Compound & Symmetry & Case & Functional & Remark & Result & measured \\
\hline
BaZnGa$_{2}$Al & I$\bar{4}$m2 & +2% uniaxial strain along [001] & PET-MAD-S 1.6 (machine-learned potential) & without LO-TO splitting & highest zone-center phonon frequency 250 cm⁻¹ & - \\
alpha-calcium fluoride & - & - & PBEsol & - & shear modulus (Hill average) 42.11 GPa; Young's modulus (Hill average) 108.9 GPa; elastic constant C11 166.4 GPa; elastic constant C12 48.14 GPa; elastic constant C44 33.47 GPa; Poisson's ratio (Hill average) 0.293 & shear modulus = 42.8 GPa (295.5 K, Hill average of single-crystal constants), Young's modulus = 98.5 GPa (polycrystal, 298 K, Irtran 3, hot-pressed), C11 = 165.1 GPa (single crystal, 300 K), C12 = 46 GPa (293 K), C44 = 34.7 GPa (cubic, single crystal, 298 K), Poisson's ratio = 0.29 (fluorite, isotropic polycrystal average) \\
Ta$_{2}$GaB & P6$_{3}$/mmc & - & HSE06 & without LO-TO splitting & highest zone-center phonon frequency 717 cm⁻¹ & - \\
AlNbO$_{4}$ (aluminum niobate) & F$\bar{4}$3m & - & MS2 & - & formation energy -2.79 eV per atom & - \\
AlB$_{2}$N$_{3}$ & P$\bar{4}$m2 & - & r²SCAN+D3(BJ) & - & calculated band gap 2.86 eV & - \\
Sr2CdTeO6 & Fm-3m & on the lattice of Ba2CdTeO6 & r²SCAN0 & - & calculated band gap 3.99 eV & unstrained Sr2CdTeO6 (P21/c): band gap = 3.8 eV (powder, diffuse reflectance) \\
Hg$_{2}$Zn$_{2}$Se$_{3}$Te & Cm & +1.2% biaxial strain in the (001) plane & PET-MAD-S 1.6 (machine-learned potential) & - & volume 27.8 Å³ per atom & - \\
TiNbRh$_{4}$Al$_{2}$ & Pmm2 & on the lattice of TiNbCo4Al2 & PBEsol & doubtful: the average over energy may be far from the value at the Fermi level itself, and can even change the other way & density of states within about 0.2 eV of the Fermi level 0.630 states/eV per atom & - \\
KCdP & P4/nmm & - & BLYP & - & calculated smallest direct gap 0.508 eV & - \\
monoclinic Al1 As2 Ga1 In2 P1 Sb1 & No. 6 & - & HSE06 & - & volume 26.4 Å³ per atom & - \\
Li$_{3}$ClI$_{2}$ & Imm2 & +1.5% biaxial strain in the (001) plane, other dimensions held & mTASK & - & calculated smallest direct gap 7.764 eV & - \\
V$_{4}$SnB$_{2}$Se & P$\bar{6}$m2 & on the lattice of V4SnC2Se & r2SCAN & - & resistivity at 300 K 28.9 μΩ cm & - \\
ScIn$_{2}$N$_{3}$ & Immm & - & PBEsol & - & static dielectric constant 49.9 & - \\
LuSeF & P4/nmm & - & PBEsol & - & volume 16.4 Å³ per atom & - \\
W$_{2}$IrNi & Pmm2 & -1.5% uniaxial strain along [100] & r2SCAN & - & lattice constant a 2.686 Å; lattice constant b 4.360 Å; lattice constant c 4.777 Å; density 18.36 g/cm³; mean distance to the nearest neighbour 2.666 Å; shortest distance from W to its first shell of neighbours 2.656 Å & - \\
Ti$_{4}$Fe & I4/m & - & BEEF-vdW & - & density of states within about 0.2 eV of the Fermi level 1.346 states/eV per atom & - \\
HfCoCuSi2 & I-4m2 & - & r2SCAN & - & density 8.769 g/cm³; mean distance to the nearest neighbour 2.393 Å; lattice constant a 3.683 Å; lattice constant c 9.973 Å; mean distance from the Co site to its 8 nearest neighbours 2.442 Å & - \\
KInCl3 & R3 & - & PBEsol & - & lowest optical phonon at the zone centre (negative if imaginary) 54.23 cm⁻¹; mean electronic relative permittivity 3.542; long-wavelength refractive index (mean over directions) 1.882 & - \\
InAl$_{2}$N$_{3}$ & I$\bar{4}$m2 & -3% uniaxial strain along [110] & PET-MAD-S 1.6 (machine-learned potential) & - & mean lattice thermal conductivity at 300 K 102.3 W/(m K); lattice thermal conductivity across the c axis at 300 K 124.7 W/(m K); mean lattice thermal conductivity at 300 K with a single isotope of each element 103.0 W/(m K) & - \\
MgBeSbH & P3m1 & - & rSCAN & - & volume 15.5 Å³ per atom & - \\
SnSi$_{2}$Ge$_{2}$O$_{9}$ & C2 & - & HSE06 & doubtful & mean electron effective mass 1.78 electron masses & - \\
In$_{3}$AlN$_{3}$As & Pm & - & PBEsol & - & volume 17.2 Å³ per atom & - \\
In3SiCN3 & Pm & - & PBEsol & - & longitudinal speed of sound in a polycrystal 6.279 km/s; transverse speed of sound in a polycrystal 3.405 km/s; elastic Debye temperature 471.8 K & - \\
ScNbCo$_{4}$ & F$\bar{4}$3m & - & optPBE-vdW & - & lowest optical phonon at the zone centre (negative if imaginary) 60.82 cm⁻¹ & - \\